DFT results

Al$_{2}$O$_{3}$ in No. 160, V$_\text{O}^{0}$ (site 1 of 3), 35-atom cell, O-rich growth conditions | r2SCAN+D3(BJ)-ATM | formation energy 6.23 eV
ZrHfS$_{2}$Te$_{2}$ in No. 6, sheet, thickness of 2 layers | PBE+D3(BJ) (remark: doubtful) | workfunction 4.85 eV
Ca$_{3}$SiO in No. 74 | PBE+D3(BJ) | calculated E$_{gap}$ 0.00 eV; vs experimental value: band gap = 0.87 eV (powder, diffuse reflectance)
3R-TaS$_{2}$, sheet, thickness of 2 layers | DFT-r2SCAN | workfunction 6.08 eV; vs experimental value: TaS2 (P63/mmc): work function = 5.6 eV
Ba2FeTaO6 in P4/mmm, N substituting for O (next to 1 Ta), 16.7% N | DFT-PBEsol | cell spin magnetic moment 3.657 μB | maximum site-projected spin moment 2.944 μB
rutile VO$_{2}$ in No. 136, (100)-oriented surface, film 6.8 angstroms in thickness | DFT-PBE | density of states N(E) averaged over approximately E$_{F}$ ± 0.2 eV 0.847 states/eV per atom
Y2AlIn5 in I4/mmm | optB88-vdW | density of states N(E) averaged over approximately E$_{F}$ ± 0.4 eV 0.428 states/eV per atom
BiAgSCl$_{2}$ in No. 63 | DFT-PBEsol | calculated lowest direct bandgap 1.031 eV